Calculations on K1 Na1 O1 (No. 129) with r2SCAN yield a mean atomic volume of 16.2 Å³/atom. With r2SCAN, we obtain for Ti3O4F4 (Cmmm) a mean atomic volume of 13.1 Å³/atom. With r2SCAN, we obtain for B3 Bi1 O6 (No. 146) a mean atomic volume of 11.7 Å³/atom. In experiments on B3 Bi1 O6 (C2), the volume is 11.13 Å³/atom (diffraction). With r2SCAN, we obtain for Fr1 O6 Ta1 U1 (No. 4) (no spin) a mean atomic volume of 17.6 Å³/atom. With r2SCAN+D4, we obtain for Br2 H1 Li6 N1 (No. 225) a mean atomic volume of 14.5 Å³/atom. With r2SCAN, we obtain for CdCrSe2 (I212121) a mean atomic volume of 25.0 Å³/atom. With r2SCAN+rVV10, we obtain for Al1 Se3 Y1 (No. 6) a mean atomic volume of 27.7 Å³/atom. Calculations on I1 Rh1 Te1 (No. 12) with r2SCAN+rVV10 yield a mean atomic volume of 27.9 Å³/atom. Calculations on La1 Lu1 Pd2 Si6 (No. 99) with r2SCAN yield a mean atomic volume of 17.6 Å³/atom. Calculations on zircon-type BiVO<sub>4</sub> with r2SCAN yield a mean atomic volume of 14.3 Å³/atom. As measured, BiVO4 (I41/amd) has a volume of 14.63 Å³/atom (diffraction). With optB86b-vdW, we obtain for LaRu2P2 (I4/mmm) a mean atomic volume of 17.4 Å³/atom. Calculations on In8 Lu1 P9 S36 (No. 82) with r2SCAN+rVV10 yield a mean atomic volume of 24.2 Å³/atom. With r2SCAN, we obtain for Cs1 H4 Pd2 (No. 123) a mean atomic volume of 18.1 Å³/atom. With rev-vdW-DF2, we obtain for Ga2AsSeI (Pmn21) a mean atomic volume of 28.1 Å³/atom. Calculations on Ir1 P1 Rb1 (No. 129) with vdW-DF3-opt2 yield a mean atomic volume of 28.1 Å³/atom. With r2SCAN, we obtain for Cd1 F3 Na1 (No. 148) a mean atomic volume of 14.3 Å³/atom. With r2SCAN+rVV10, we obtain for Br3 Lu1 Se2 W1 (No. 5) a mean atomic volume of 27.6 Å³/atom. With r2SCAN, we obtain for B2 O4 Pb1 (No. 60) a mean atomic volume of 12.5 Å³/atom. Calculations on Li2 Mg1 Sn1 (No. 225) with r2SCAN yield a mean atomic volume of 18.3 Å³/atom. With r2SCAN+rVV10, we obtain for Be1 Si1 Sr1 (No. 194) a mean atomic volume of 21.4 Å³/atom. With rev-vdW-DF2, we obtain for NH4In2I3 (Cmm2) a mean atomic volume of 22.5 Å³/atom. With r2SCAN, we obtain for Ge1 O8 Si3 (No. 5) a mean atomic volume of 14.3 Å³/atom. With r2SCAN+rVV10, we obtain for Mo2 Nb2 O11 (No. 5) a mean atomic volume of 14.0 Å³/atom. Calculations on Ac1 F6 Ga1 (No. 166) with r2SCAN+rVV10 yield a mean atomic volume of 12.6 Å³/atom.